Benchmark for Mg2Co12P7 (P-6)

Volume: calculated: r2SCAN 11.23 Å³/atom | lab: 11.74 Å³/atom (diffraction)